At the r2SCAN+rVV10 level, tetragonal SrZrSb [P4/nmm, no. 129] shows a bulk modulus B of 56 GPa. At the r2SCAN level, tetragonal Ti2Ta9S2 [I4/mmm, no. 139] shows a bulk modulus B of 87 GPa. At the r2SCAN level, triclinic Ga2Al4CrV4SiO24 [P1, no. 1] shows a bulk modulus B of 109 GPa. According to r2SCAN, trigonal Th6Zn3Ga2Al2Si7 [P3m1, no. 156] has a bulk modulus B of 104 GPa. According to r2SCAN, Y2Hf2N3 [R-3m] has a bulk modulus B of 180 GPa. According to r2SCAN, trigonal Re5CN [P-3m1, no. 164] has a bulk modulus B of 414 GPa. According to r2SCAN, RhPdAuIn2 [Cmmm] has a bulk modulus B of 149 GPa. According to r2SCAN+U, orthorhombic lanthanum orthochromite (LaCrO3) [Pnma, no. 62] has a bulk modulus B of 185 GPa. In experiments on it, the bulk modulus is 188 GPa (high-pressure neutron powder diffraction at room temperature). At the r2SCAN level, rhombohedral Ni2Sn4Te [R-3m, no. 166] shows a bulk modulus B of 32 GPa. At the r2SCAN level, Ni3GeSe2 [P63/mmc] shows a bulk modulus B of 48 GPa. According to r2SCAN+rVV10, K4MnNb2Te8 [P-1] has a bulk modulus B of 15 GPa. According to r2SCAN+U, rhombohedral NiMn2TiO6 [R-3, no. 148] has a bulk modulus B of 189 GPa. According to PBEsol, cubic Ti2WNi [Fm-3m, no. 225] has a bulk modulus B of 191 GPa. According to r2SCAN, rhombohedral Ga2N [R3m, no. 160] has a bulk modulus B of 122 GPa. According to r2SCAN, hexagonal Mg2IrCu3 [P63/mmc, no. 194] has a bulk modulus B of 126 GPa. According to PBEsol, orthorhombic K2Co3Ga13 [Pmma, no. 51] has a bulk modulus B of 50 GPa. At the r2SCAN+rVV10 level, triclinic Na3Ga3SiSe8 [P-1, no. 2] shows a bulk modulus B of 26 GPa. At the r2SCAN+rVV10 level, triclinic SnNbS3 [P-1, no. 2] shows a bulk modulus B of 36 GPa. According to r2SCAN, trigonal LiAsTeO6 [P312, no. 149] has a bulk modulus B of 82 GPa. At the r2SCAN level, Mg3HgB6O13 [Cm] shows a bulk modulus B of 177 GPa. According to r2SCAN+rVV10, monoclinic LiGdHg7Zn7Se8S8 [Cm, no. 8] has a bulk modulus B of 57 GPa. At the r2SCAN level, beta-Ta [P42/mnm] shows a bulk modulus B of 205 GPa. Measurements on Ta (Im-3m) find a bulk modulus of 191.6 GPa (single crystal, resonant ultrasound spectroscopy). At the PBEsol level, orthorhombic ThTaN3 [Pmn21, no. 31] shows a bulk modulus B of 240 GPa. At the r2SCAN level, KAlO2 [Pna21] shows a bulk modulus B of 74 GPa. According to r2SCAN+U, tetragonal Mg3NiO4 [P4/m, no. 83] has a bulk modulus B of 100 GPa. According to r2SCAN, AgMg8Hg7Te16 [P-4] has a bulk modulus B of 38 GPa. According to r2SCAN, tetragonal NbGaAl2 [I-4m2, no. 119] has a bulk modulus B of 137 GPa. According to PBEsol, triclinic Ca16Hf15TeO48 [P-1, no. 2] has a bulk modulus B of 163 GPa. At the r2SCAN level, kappa-Hf9Re4Co shows a bulk modulus B of 172 GPa. At the r2SCAN level, orthorhombic Ti2V4N5 [Cmmm, no. 65] shows a bulk modulus B of 230 GPa. At the r2SCAN+U level, monoclinic Ba2Pt2O5 [P21/m, no. 11] shows a bulk modulus B of 68 GPa. At the r2SCAN level, Ta5AlC6 [C2/m] shows a bulk modulus B of 318 GPa.